KBe2BO3F2 (space group R32, No. 155)
functional: GGA-PBEsol
lattice constant a: 4.431 Å
lattice constant c: 18.82 Å
observed: a = 4.427, c = 18.744 Å (diffraction)

PdNi3 (space group P21/m, No. 11)
functional: GGA-PBEsol
lattice constant a: 5.079 Å
lattice constant b: 3.586 Å
lattice constant c: 5.639 Å
density: 10.17 g/cm³
mean distance to the nearest neighbour: 2.454 Å
β of the conventional cell: 116.1 °

WVS3Se (space group P3m1, No. 156), Cl_Se, doped with 25% chlorine
functional: PBE+D3(BJ)
lattice constant a: 3.164 Å
lattice constant c: 12.09 Å
mean distance from the doped site to its 3 nearest neighbours: 2.418 Å
change in volume per atom: -0.947 %

orthorhombic OsB2 (space group Pmmn, No. 59), C_B, doped with 12.5% carbon
functional: r²SCAN
lattice constant a: 2.866 Å
lattice constant b: 4.657 Å
lattice constant c: 4.106 Å
mean distance from the doped site to its 3 nearest neighbours: 1.748 Å
change in volume per atom: -0.666 %